Y₂TaNbO₈ (yttrium tantalum niobium oxide) [#3], at 8 GPa by GLLB-SC => calculated smallest direct gap 6.303 eV
In₂AlGaO₆ (indium aluminum gallium oxide) [#146] by GGA-PBEsol => formation energy -2.07 eV/atom
InBSb₂ [#156] by RPBE+D3 (remark: doubtful: it includes the strain energy of another functional's geometry) => formation energy 0.41 eV/atom
Sr₂SnTiO₆ (strontium tin titanium oxide) [#225], at 5 GPa by GGA-PBEsol => volume 12.3 Å³/atom
WMoO5 [Amm2], +1.2% biaxial strain in the (001) plane by SevenNet-0 (machine-learned potential) => volume 14.4 Å³/atom
dipotassium hexachlorotungstate [#225] by GGA-PBEsol => density of states within about 0.2 eV of the Fermi level 1.051 states/eV per atom
Al₂ScInN₄ (aluminum scandium indium nitride) [#10], +0.8% uniaxial strain along [001] by GGA-PBEsol (remark: doubtful) => hole mass (harmonic mean over directions) 0.551 m_e
Al₇P₂As₅ [#160] by GGA-PBE (remark: without LO-TO splitting) => highest zone-center phonon frequency 440 cm-1
ZnIn2S4, sheet by GGA-PBE (remark: doubtful) => work function 6.43 eV
WO2, sheet by GGA-PBE => calculated band gap 1.37 eV
zinc-blende mercury(II) selenide [#216] by WC => longitudinal speed of sound in a polycrystal 2.956 km/s, transverse speed of sound in a polycrystal 1.317 km/s, elastic Debye temperature 143.9 K; vs measured: Debye temperature = 152 K (zinc blende, from elastic constants)
Zn₂NCl [#156], +2% biaxial strain in the (0001) plane, other dimensions held by PBEsol0 => calculated band gap 1.65 eV; vs measured: unstrained Zn2NCl (Pna21): band gap = 3.21 eV
MnPtSb [F-43m] by PET-OMat-S (machine-learned potential) => volume 20.1 Å³/atom; vs measured: volume = 19.96 Å³/atom (diffraction)
ordered Ni₃Ga₀.₅Al₀.₅ [#123], at 1.5 GPa by GGA-PBE => density of states within about 0.2 eV of the Fermi level 0.776 states/eV per atom, spin polarisation near the Fermi level -50.16 %, largest spin moment on one atom 0.268 μB
ZrMoP₂ (zirconium molybdenum phosphide) [#44], +1.5% uniaxial strain along [001] by GGA-PBE => density of states within about 0.2 eV of the Fermi level 0.298 states/eV per atom
ordered PbS₀.₅Se₀.₅ [#129], -2.4% uniaxial strain along [001] by GGA-PBEsol (remark: doubtful) => energy relative to the unstrained cell 7.880 meV/atom
iron monoselenide, isolated sheet by DFT-LDA (remark: doubtful) => density of states within about 0.2 eV of the Fermi level 0.695 states/eV per atom
MoCoSi (molybdenum cobalt silicide) [#38] by GGA-PBEsol => density of states within about 0.4 eV of the Fermi level 0.675 states/eV per atom
BaPbTi2O6 [Pmm2], -1.5% biaxial strain in the (100) plane by MACE-MPA-0 (machine-learned potential) => energy relative to the unstrained cell 2.288 meV/atom, mean in-plane stress, positive in tension -1.819 GPa
Ge2TiZrO6 [P4/mmm] by r²SCAN => volume 12.7 Å³/atom
GeHf3O8 [C2], +2.25% shear strain between [001] and [010] by GGA-PBEsol => calculated smallest direct gap 4.610 eV
HgZnSeTe [P2], +3% biaxial strain in the (001) plane by MACE-MPA-0 (machine-learned potential) => volume 28.4 Å³/atom
Ti₄Nb₄C₅ (titanium niobium carbide) [#8] by GGA-PBE => formation energy -0.71 eV/atom
ordered GaSe₀.₇₅S₀.₂₅ [#156], +2% biaxial strain in the (0001) plane by PBE+D3(BJ) => lattice constant a 3.813 Å, lattice constant c 15.52 Å, density 4.656 g/cm³, mean distance to the nearest neighbour 2.458 Å, shortest distance from S to its first shell of neighbours 2.416 Å, longest distance from S to its first shell of neighbours 2.416 Å
Al-Mo-Co compound AlMoCo₆ [#187], -1.6% biaxial strain in the (11-20) plane by GGA-PBE => volume 11.3 Å³/atom
Rh-Al compound RhAl₃ [#123] by GGA-PBE => density of states within about 0.2 eV of the Fermi level 0.394 states/eV per atom
PbSnGe₂ (lead tin germanide) [#160] by WC => calculated band gap 0.00 eV
Zn₂GeSiN₄ [#4] by DFT-LDA => mean distance from the Zn site to its 4 nearest neighbours 2.014 Å
trigonal Se [P3221] by r²SCAN+D3(BJ) (remark: doubtful) => lattice constant a 4.317 Å; vs measured: a = 4.366, c = 4.954 Å (γ, A8, 298 K)
As4O3S3 [C2] by MACE-MPA-0+D3(BJ) (machine-learned potential) (remark: without LO-TO splitting) => highest zone-center phonon frequency 676 cm-1
Ag₂CdMnCl₆ (silver cadmium manganese chloride) [#146] by HSE03 => net magnetic moment 0.50 μB/atom
Rb₆Ir₃CoO₁₂ (rubidium iridium cobalt oxide) [#148] by PBE+U => net magnetic moment 0.00 μB/atom